compound & space group & functional & result & observed \\
\hline
LiSbO2 & C2/c & HSE06 & calculated least direct gap 3.13 eV & - \\
Nb9O21(PO4) & C2 & r2SCANh & calculated band gap 3.57 eV & - \\
PaPtP (protactinium platinum phosphide) & P-6m2 & PBEsol & density 13.71 g/cm³; states at Fermi level 0.43 per eV per atom & - \\
CuScSe2 (copper scandium selenide) & C2/m & HSE06 & calculated least direct gap 1.61 eV & - \\
In2HfCl6 (indium hafnium chloride) & P-3m1 & r2SCAN+rVV10 & volume 26.9 Å³ per atom & - \\
CaSb2 & P21/m & r²SCAN & width of the hyperbolic range of photon energy 0.00 eV; chroma C* 2; lightness L* 79; redness a* -1; yellowness b* 2; least plasma energy over polarisations 1.09 eV & - \\
Na3WO3N & Pmn21 & r²SCAN & formation energy -1.79 eV per atom & formation enthalpy = -1360 kJ/mol (high-temperature calorimetry) \\
fergusonite lutetium niobate & C2/c & r²SCAN & density 7.75 g/cm³; energy above competing phases -105 meV/atom; cohesive energy 7.11 eV/atom & - \\
ZrV2H6 (zirconium vanadium hydride) & I4/mmm & r²SCAN & largest atomic moment 1.31 μB; magnetisation 0.00 T; size of the spin polarisation at Fermi level 0.0 %; lead of parallel spins over the best other order -150 meV per magnetic atom & - \\
ordered K0.5Li2.5Sb & R-3m & r²SCAN & formation energy -0.69 eV per atom & - \\
KCuO (potassium copper oxide) & Pnma & HSE06 & volume 21.3 Å³ per atom & KCuO (I-4m2): volume = 19.82 Å³/atom (diffraction) \\
Na2TlBiSe4 (sodium thallium bismuth selenide) & R-3m & HSE06 & calculated band gap 0.99 eV & - \\
Y3Mg3RuCl & P4/nmm & r2SCAN+rVV10 & difference between the highest and the lowest plasma frequency 3.18 eV & - \\
Pt4Cd3Ge5 (platinum cadmium germanide) & P-43m & PBEsol & formation energy -0.29 eV per atom & - \\
K3HBr2 & P-3m1 & r2SCAN+rVV10 & density 2.48 g/cm³; energy above competing phases 24 meV/atom; cohesive energy 2.74 eV/atom & - \\
MgTlBiH & P4/nmm & PBEsol & calculated band gap 0.00 eV & - \\